With MACE-MPA-0 (machine-learned potential), we obtain for gupeiite (triiron silicide) (-2.4% axial strain in the [110] direction) an atomic volume of 11.1 Å^3/atom. Experimentally, unstrained Fe3Si (Fm-3m) has a volume of 11.34 Å³/atom (diffraction).